Task: estimate the rigid-ion Morse (force field) result for MgCoO2 [Pmc21] (-2.25% biaxial strain in the (001) plane).
Answer: elastic strain energy 5.650 meV/atom and mean in-plane stress σ∥ (positive = tensile) -3.535 GPa

Q: What does r2SCAN meta-GGA give for ScLaO3 [P3m1]?
A: The mh* (harmonic average over directions) is 1.830 m_0.

Q: What does r²SCAN+D3(BJ)+SOC give for AlBNSb [P-6m2]?
A: The V/N is 17.0 Å³/atom.

Task: estimate the DFT (PBEsol) result for antiperovskite Ca3NBi [Pm-3m].
Answer: unit-cell parameter a 4.850 Å, crystal density 4.997 g/cm3 and nearest-neighbor distance averaged over all atoms 2.626 Å
In the lab, it shows a = 4.888 Å (powder X-ray diffraction).

Task: estimate the DFT (PBEsol) result for cubic perovskite NbKO3.
Answer: VRH shear modulus G 120.4 GPa, isotropic Young's modulus in the Voigt–Reuss–Hill (VRH) scheme 298.4 GPa, elastic stiffness c11 418.4 GPa, elastic stiffness c12 77.01 GPa and elastic stiffness c44 95.02 GPa
In the lab, NbKO3 (Pm-3m) shows a C11 of 255 GPa (cubic, high-temperature cubic phase), a C12 of 80 GPa (cubic perovskite) and a C44 of 90 GPa (cubic, high-temperature cubic phase).

Task: estimate the PET-OMAD-S (machine-learned potential) result for In4GaSb5 [R3m] (-1% uniaxial strain along [11-20]).
Answer: V/N 33.2 Å³/atom

Q: What does PET-OMAD-S (machine-learned potential) give for Ga2InYO6 [Cm]?
A: The V/N is 12.2 Å³/atom.

Task: estimate the MACE-MPA-0 (machine-learned potential) result for ordered WGe0.5Si1.5 [Cm].
Answer: V/N 13.9 Å³/atom

Task: estimate the DFT-LDA result for Ta2O5 [C2/m] (-1% biaxial strain in the (001) plane).
Answer: first-shell Ta bond distance (max.) 2.136 Å and strain component in the direction normal to (001) 1.159 %

Q: What does PET-MAD-S 1.6 (machine-learned potential) give for GeSc2Se2Te2 [I-4m2]?
A: The V/N is 26.2 Å³/atom.

Task: estimate the PET-OMAD-S (machine-learned potential) result for In [I-43d] (-2% biaxial strain in the (001) plane).
Answer: V/N 25.4 Å³/atom
Measurements on unstrained In (I4/mmm) find a volume of 25.49 Å³/atom (diffraction).

Q: What does DFT (PBEsol) give for SnSi2Ge3 [Imm2] (+2.4% biaxial strain in the (001) plane, other dimensions held)?
A: The calculated lowest direct bandgap is 0.233 eV.

Q: What does DFT (PBE) give for tetragonal NbNaO3 [P4/mbm] (+1% biaxial strain in the (110) plane) (remark: doubtful)?
A: The mh* (harmonic average over directions) is 1.701 m_0.

Task: estimate the MACE-MPA-0 (machine-learned potential) result for ordered Mg0.5Zn0.5O [Cm] (at 6 GPa).
Answer: V/N 11.7 Å³/atom

Task: estimate the DFT (PBEsol) result for 3C-GaP (+2% biaxial strain in the (110) plane, other dimensions held) (remark: without LO-TO splitting).
Answer: highest-frequency Γ mode without LO–TO splitting 343 cm^-1
When unstrained GaP (zincblende, F-43m) is measured, the highest zone-centre phonon is 365 cm⁻¹ (quoted experimental phonon frequency).

Q: What does GFN1-xTB (tight binding) give for ordered W0.5Mo0.5S0.5Se1.5 [P3m1] (-1.5% biaxial strain in the (0001) plane)?
A: The calculated electronic band gap is 0.72 eV.